Within r2SCAN with spin–orbit coupling, free holes in Zn2SnGeN4 (I-4) (remark: The undoped crystal's own electrons and holes change the coefficient by 10 μV/K or more up to 10¹⁸ per cm³ at 900 K, and the second set's often at heavier doping and lower temperature too. Those values hang on the gap, and on giving electrons and holes the same relaxation time. r2SCAN usually makes a gap too narrow. HSE06 gives these bands a gap of 2.03 eV) is found to have a Seebeck coefficient (1e+18 cm⁻³ doping, 600 K) of 750 uV/K, a Seebeck coefficient (1e+19 cm⁻³ doping, 600 K) of 552 uV/K, a Seebeck coefficient (1e+20 cm⁻³ doping, 600 K) of 354 uV/K and a Seebeck coefficient (1e+21 cm⁻³ doping, 600 K) of 168 uV/K. NiAlCrO4 (P4_122) was studied in r2SCAN+U, where its Ni RMS displacement per axis at 0 K equals 0.037 angstrom, its Al RMS displacement per axis at 0 K equals 0.041 angstrom, its Cr RMS displacement per axis at 0 K equals 0.035 angstrom and its O RMS displacement per axis at 0 K equals 0.050 angstrom. Within r2SCAN with spin–orbit coupling, holes in Cu2MgRh4S8 (R-3m) (remark: The undoped crystal's own electrons and holes change the coefficient by 10 μV/K or more up to 10¹⁸ per cm³ at 300 K, up to 10²⁰ at 600 K and up to 10²¹ at 900 K, and the second set's often at heavier doping and lower temperature too. Those values, of which some even have their sign reversed, hang on the gap, and on giving electrons and holes the same relaxation time. r2SCAN usually makes a gap too narrow. HSE06 gives these bands a gap of 0.98 eV) is found to have a peak τ-scaled power factor σS²/τ at 300 K of 21 ×10¹⁰ W/(m K² s), a peak τ-scaled power factor σS²/τ at 600 K of 30 ×10¹⁰ W/(m K² s) and a peak τ-scaled power factor σS²/τ at 900 K of 32 ×10¹⁰ W/(m K² s). K2Mn3(HPO3)4 (R-3m) (at 300 K) was studied in r2SCAN+U, where its lattice thermal conductivity equals 2.6 W/m·K, its isotopically pure lattice thermal conductivity equals 2.7 W/m·K, its lattice thermal conductivity including grain-boundary scattering (100 nm grains) equals 2.3 W/m·K, its phonon thermal diffusivity equals 1.2 mm²/s, its heat capacity at constant volume (Cv) equals 2.17 MJ/(m³ K) and its specific-heat-weighted anharmonic phonon linewidth in percent of frequency equals 3.7. Within r2SCAN meta-GGA, LaSnF7 (P2_1/c) is found to have an average on-site force constant of La of 227 N/m, an average on-site force constant of Sn of 572 N/m and an average on-site force constant of F of 119 N/m. Experiment gives GaTe (C2/m) an electronic permittivity of 6.2. Within r2SCAN and r2SCAN+rVV10, GaTe (R3m) is found to have a high-frequency dielectric constant of 8.56, an ε0 − ε∞ of 1.68, an index of refraction of 2.93, a birefringence Δn of 0.400, a sub-bandgap reflectance of 0.241 and a clamped-ion polarisability of 10.4 Å³ per formula unit. Within r2SCAN meta-GGA, chalcopyrite-type LiPN2 is found to have a high-frequency dielectric constant of 3.99, an ε0 − ε∞ of 4.74, an index of refraction of 2.00, a birefringence Δn of 0.046, a sub-bandgap reflectance of 0.111 and a clamped-ion polarisability of 4.43 Å³ per formula unit. Na3CoO3 (P-1) was studied in r2SCAN+U, where its Na RMS displacement per axis at 0 K equals 0.065 angstrom, its Co RMS displacement per axis at 0 K equals 0.042 angstrom and its O RMS displacement per axis at 0 K equals 0.062 angstrom. InPSe2S2 (C2) was studied in r2SCAN+rVV10 (remark: without LO-TO splitting), where its top zone-centre optical mode equals 541 cm⁻¹. Within HSE06 with spin–orbit coupling, electrons in the conduction band of MgZn2S3 (Cmc2_1) is found to have a Seebeck coefficient (1e+18 cm⁻³ doping, 300 K) of -304 uV/K, a Seebeck coefficient (1e+19 cm⁻³ doping, 300 K) of -129 uV/K and a Seebeck coefficient (1e+20 cm⁻³ doping, 300 K) of -34 uV/K. Experimentally, AlN (P63mc) has a C11 of 402.5 GPa (wurtzite), a C12 of 140 GPa, a C13 of 100 GPa, a C33 of 389 GPa and a C44 of 122.9 GPa (wurtzite). wurtzite AlN (P63mc) was studied in r2SCAN meta-GGA, where its stiffness matrix element C11 equals 409 GPa, its stiffness matrix element C12 equals 138 GPa, its stiffness matrix element C13 equals 105 GPa, its stiffness matrix element C33 equals 385 GPa and its stiffness matrix element C44 equals 123 GPa. LiBa2Fe2N3 (C2/c) was studied in r2SCAN meta-GGA (remark: without LO-TO splitting), where its top zone-centre optical mode equals 616 cm⁻¹. Within r2SCAN meta-GGA, perovskite YGaO3 (Pnma) is found to have a static εr of 19. Eu(SCN)2 (C2/c) was studied in r2SCAN meta-GGA, where its Eu RMS displacement per axis at 298 K equals 0.114 angstrom, its C RMS displacement per axis at 298 K equals 0.122 angstrom, its N RMS displacement per axis at 298 K equals 0.137 angstrom and its S RMS displacement per axis at 298 K equals 0.155 angstrom. Within r2SCAN meta-GGA, Nb7B6C3 (Cmmm) is found to have an rms vibrational amplitude of Nb in the a direction at 298 K of 0.048 angstrom, a r.m.s. amplitude of vibration of niobium parallel to the b axis at 298 K of 0.049 angstrom, a square root of the c-axis mean-square displacement (MSD) of Nb at 298 K of 0.049 angstrom, an rms vibrational amplitude of B in the a direction at 298 K of 0.057 angstrom, a r.m.s. amplitude of vibration of boron parallel to the b axis at 298 K of 0.063 angstrom and a square root of the c-axis mean-square displacement (MSD) of B at 298 K of 0.060 angstrom. CuIn2PS2 (I-4m2) (at 600 K) was studied in r2SCAN meta-GGA, where its lattice thermal conductivity equals 3.3 W/m·K, its isotopically pure lattice thermal conductivity equals 3.3 W/m·K, its lattice thermal conductivity including grain-boundary scattering (100 nm grains) equals 2.0 W/m·K, its phonon thermal diffusivity equals 1.9 mm²/s, its heat capacity at constant volume (Cv) equals 1.78 MJ/(m³ K) and its specific-heat-weighted anharmonic phonon linewidth in percent of frequency equals 5.0. As measured, SrSiO3 (Pm-3m) has a bulk modulus of 211 GPa (diamond-anvil cell P-V data). δ′-SrSiO3 (P21/c) was studied in r2SCAN meta-GGA, where its pressure coefficient of the highest-frequency mode equals 4.1 cm-1/GPa, its mode Grüneisen parameter γ of the highest optical phonon equals 0.33, its minimum mode Grüneisen parameter γ_min (ω ≥ 50 cm-1) equals 0.12 and its bulk modulus (K) equals 85 GPa. Within HSE06 with spin–orbit coupling, holes in TaNb3V4O20 (Pm) is found to have a peak τ-scaled power factor σS²/τ at 300 K of 12 ×10¹⁰ W/(m K² s), a peak τ-scaled power factor σS²/τ at 600 K of 19 ×10¹⁰ W/(m K² s) and a peak τ-scaled power factor σS²/τ at 900 K of 24 ×10¹⁰ W/(m K² s). Electrons in pyrochlore La2Ti2O7 (Fd-3m) was studied in HSE06 with spin–orbit coupling, where its Seebeck coefficient (1e+18 cm⁻³ doping, 900 K) equals -791 uV/K, its Seebeck coefficient (1e+19 cm⁻³ doping, 900 K) equals -593 uV/K, its Seebeck coefficient (1e+20 cm⁻³ doping, 900 K) equals -398 uV/K and its Seebeck coefficient (1e+21 cm⁻³ doping, 900 K) equals -220 uV/K. Hf2Pt2InSb (I-42d) was studied in HSE06 with spin–orbit coupling, where its intrinsic thermopower at 600 K equals -30 uV/K and its intrinsic thermopower at 900 K equals -52 uV/K. Mg2Ni2Ta2O9 (P-3c1) was studied in r2SCAN+U, where its net magnetization equals 0.0 Bohr magnetons per atom. Within r2SCAN meta-GGA, ZnV2Te2O10 (P-1) is found to have an average on-site force constant of Zn of 115 N/m, an average on-site force constant of V of 564 N/m, an average on-site force constant of Te of 392 N/m and an average on-site force constant of O of 228 N/m. Within r2SCAN with spin–orbit coupling, electrons in NaLi2BP2O8 (P-1) is found to have a Seebeck coefficient (1e+18 cm⁻³ doping, 600 K) of -512 uV/K, a Seebeck coefficient (1e+19 cm⁻³ doping, 600 K) of -316 uV/K and a Seebeck coefficient (1e+20 cm⁻³ doping, 600 K) of -138 uV/K. Rb3ScF6 (Fm-3m) was studied in HSE06 hybrid DFT, where its high-frequency dielectric constant equals 1.98, its index of refraction equals 1.41, its birefringence Δn equals 0.000, its sub-bandgap reflectance equals 0.029 and its clamped-ion polarisability equals 11.7 Å³ per formula unit.